Simulation summary

formula, symmetry, system, theory, V/N [Å³/atom], lab value
Dy2Tl5In, "P4/mmm, No. 123", -, r2SCAN, 26.0, -
BaSi2O5, "Pmn21, No. 31", non-spin-polarized, r2SCAN, 15.2, BaSi2O5 (Pnma): volume 15.05 Å³/atom (diffraction)
ScGeB, "I41md, No. 109", -, r2SCAN, 13.7, -
MgBi, "P4/nmm, No. 129", -, r2SCAN, 27.0, -
Li2Sb, "P-62m, No. 189", -, PBEsol, 19.1, Li2Sb (P-62c): volume 19.83 Å³/atom (diffraction)
Pt2ZrSe6, P-31m, -, r2SCAN+rVV10, 24.1, -
Cs4HgTeF4, "P3m1, No. 156", -, rev-vdW-DF2, 29.2, -
Pd2GaAl, "Fm-3m, No. 225", -, r2SCAN, 14.3, -
Sb2TeSe2, P-3m1, -, r2SCAN+rVV10, 29.5, Sb2TeSe2 (R3m): volume 28.79 Å³/atom (diffraction)
LiMgIn2, "P4/mmm, No. 123", -, r2SCAN, 21.4, -
LiBe2B4, Immm, -, r2SCAN, 7.8, -
In2Se3, "P-3m1, No. 164", -, HSE06+D3, 24.7, In2Se3 (R-3m): volume 27.85 Å³/atom (diffraction)
Cu2MgS2, "P-3m1, No. 164", -, r2SCAN, 15.5, -
Ba2SrCl6, "P-62m, No. 189", -, r2SCAN+rVV10, 27.3, -
Ra, "Fm-3m, No. 225", -, r2SCAN, 74.4, Ra (Im-3m): volume 68.22 Å³/atom (diffraction)
Rb4BeP2, R-3m, -, r2SCAN+rVV10, 35.4, -
YPt3H, P63/mmc, -, PBEsol, 14.3, -
Th2SnO2, "I4/mmm, No. 139", -, PBEsol, 20.1, -
KTaW2O9, C2, -, r2SCAN, 14.3, -
La2O2(CN2), "Cmce, No. 64", -, r2SCAN, 14.8, -
Li2HfH4, "R-3m, No. 166", -, r2SCAN, 8.8, -
Li3ReO5, "P-1, No. 2", -, r2SCAN, 9.8, -
Ba2ZrS4, Cmce, -, r2SCAN, 28.1, -
Rh2IrPt4Cu2, "Immm, No. 71", -, r2SCAN+rVV10, 13.9, -